Calculated properties

Crystal	Symmetry	Theory	Remark	E_form [eV/atom]	expt.
Ca1 Ga1 La1 Pd1	F-43m	DFT-LDA	-	-0.59	-
Al2 Co5 La1	I4/mmm	r2SCAN meta-GGA	-	0.05	-
BaO2	Immm	DFT-LDA	-	-2.24	BaO2 (I4/mmm): formation enthalpy -634.2 kJ/mol (298 K, Kubaschewski thermochemical tables)
TiRuSi	P-62m	DFT-LDA	doubtful: it includes the strain energy of another functional's geometry	-0.85	-
RhPt	P4/mmm	rVV10	-	-0.01	-
YVB4	P6/mmm	PET-OMAD-S (machine-learned potential)	-	-0.72	-
Cd2 O4 Si1	I4/mmm	WC	-	-1.73	-
Mo1 P2 Si2 Ta1	P4mm	r2SCAN meta-GGA	-	-0.50	-
Pb3As4	P-43m	PET-OMat-S (machine-learned potential)	-	0.21	-
AuPdCuSn	I-4m2	rev-vdW-DF2	doubtful: it relaxed to a cell whose proportions differ from the given one's by over 8%	-0.08	-
InGa2B2As5	R3m	DFT (PBEsol)	-	0.08	-
Cl1 La1 Pb1 S2	P2_1/m	DFT-LDA	doubtful: it includes the strain energy of another functional's geometry	-1.61	-